Simulation summary

HfZrSSe3 [P2/m]; HSE06+D3(BJ); computed widest gap near the Fermi level 0.932 eV; computed gap between filled and empty levels 0.932 eV
InGa3S4 [R3m], neutral S interstitial, 32-atom cell; vdW-DF-C09; computed widest gap near the Fermi level 1.075 eV; computed gap between filled and empty levels 1.075 eV
Al$_2$Ga$_2$NP$_3$ [Pm, monoclinic]; HSE06 hybrid DFT; computed widest gap near the Fermi level 1.430 eV; computed gap between filled and empty levels 1.430 eV
Ti2Sn3S6Se4 [P3m1]; HSE06+D3(BJ); computed widest gap near the Fermi level 0.790 eV; computed gap between filled and empty levels 0.790 eV
monoclinic tungsten trioxide [P2$_1$/c, monoclinic], substitutional Bi on the W site (Bi$_\text{W}$) (site 2 of 2), 1 out of 8; DFT (PBEsol); computed widest gap near the Fermi level 1.372 eV; computed gap between filled and empty levels 0.000 eV [measured: WO3 (P21/c): band gap 2.8 eV (n-type)]
lithium monophosphide (LiP) [P2$_1$/c, monoclinic]; HSE06 hybrid DFT; computed widest gap near the Fermi level 1.484 eV; computed gap between filled and empty levels 1.484 eV
CsMgBr3 [P63/mmc], neutral Mg vacancy, 30-atom cell; GAM (remark: doubtful: the moment doesn't fit the electron count, so bands are partly filled on this k-mesh); computed widest gap near the Fermi level 3.869 eV; computed gap between filled and empty levels 0.000 eV
NaSeAsS [Cc, monoclinic]; HSE06 hybrid DFT; computed widest gap near the Fermi level 1.680 eV; computed gap between filled and empty levels 1.680 eV
La$_2$BaS$_4$ [I$\bar{4}$2d, tetragonal], substitutional Sr on the Ba site (Sr$_\text{Ba}$), 1 out of 4; r2SCAN+rVV10; computed widest gap near the Fermi level 2.485 eV; computed gap between filled and empty levels 2.485 eV
MoWTe$_4$, substitutional Ta on the W site (Ta$_\text{W}$) in a sheet, 1 out of 6; DFT-LDA; computed widest gap near the Fermi level 0.967 eV; computed gap between filled and empty levels 0.000 eV
InAl3As2Sb2 [Cmm2], Si substituting for As, 25% Si; DFT-LDA; computed widest gap near the Fermi level 0.327 eV; computed gap between filled and empty levels 0.000 eV
Ge$_8$S$_3$Se$_5$ [P1, triclinic], neutral O interstitial (O$_\text{i}$), supercell size: 32 atoms; B1WC; computed widest gap near the Fermi level 1.828 eV; computed gap between filled and empty levels 1.828 eV
CuInS2 [R3m], P substituting for S (next to 1 Cu and 3 In), 1 in 14; HSE06 hybrid DFT; computed widest gap near the Fermi level 0.443 eV; computed gap between filled and empty levels 0.000 eV [measured: undoped CuInS2 (tetragonal, I-42d): band gap 1.5 eV (direct)]
InCd$_2$AgS$_4$ [I$\bar{4}$2m, tetragonal], substitutional Pb on the In site (Pb$_\text{In}$), 1 out of 5; HSE06 hybrid DFT (remark: doubtful); computed widest gap near the Fermi level 0.486 eV; net spin moment of the cell 1 μB
Ga$_3$P$_2$As [Pm, monoclinic]; HSE06 hybrid DFT; computed widest gap near the Fermi level 2.128 eV; computed gap between filled and empty levels 2.128 eV
Ga4PAs3 [Pm], Se substituting for As (site 5 of 6), 1 in 12; HSE06 hybrid DFT; computed widest gap near the Fermi level 1.293 eV; computed gap between filled and empty levels 0.000 eV [measured: Ga4PAs3 (alloy, F-43m): band gap 1.72 eV (film, photoluminescence)]
SrV2O6 [C2/m], Y substituting for Sr, 1 in 6; DD-PBE0; computed widest gap near the Fermi level 3.142 eV; net spin moment of the cell 1 μB; largest spin moment on one atom 0.210 μB
K2NiF4-type dicalcium silicate [I4/mmm, tetragonal], substitutional Ag on the Ca site (Ag$_\text{Ca}$), 1 out of 10; DD-RSH-CAM; computed widest gap near the Fermi level 4.836 eV; net spin moment of the cell 1 μB; largest spin moment on one atom 0.469 μB
θ-alumina, substitutional Pb on the Al site (Pb$_\text{Al}$) (6-fold site), 1 out of 12; r2SCAN meta-GGA; computed widest gap near the Fermi level 3.131 eV; computed gap between filled and empty levels 0.288 eV [measured: undoped Al2O3 (θ, C2/m): band gap 7.4 eV]
Al$_4$GaP$_4$As [Cm, monoclinic], neutral vacant P site (Va$_\text{P}$) (site 1 of 4), supercell size: 30 atoms; HSE12 (remark: doubtful: the k-mesh, or the interpolation on it, may be too coarse); computed widest gap near the Fermi level 1.743 eV; net spin moment of the cell 0.250 μB; largest spin moment on one atom 0.029 μB
Hf$_2$SrBa$_2$O$_7$ [I4/mmm, tetragonal], substitutional Ca on the Ba site (Ca$_\text{Ba}$), 1 out of 4; GW (G0W0@r2SCAN); computed widest gap near the Fermi level 5.500 eV; computed gap between filled and empty levels 5.500 eV
HfCuKS$_3$ [Cmcm, orthorhombic]; DD-RSH-CAM; computed widest gap near the Fermi level 2.104 eV; computed gap between filled and empty levels 2.104 eV [measured: band gap 1.7 eV (powder, diffuse reflectance)]
Pb2O3 [R-3]; HSE06 hybrid DFT; computed widest gap near the Fermi level 2.010 eV; computed gap between filled and empty levels 2.010 eV
Sn$_2$Hg$_3$Cs$_2$S$_8$ [P$\bar{1}$, triclinic]; MS1; computed widest gap near the Fermi level 2.096 eV; computed gap between filled and empty levels 2.096 eV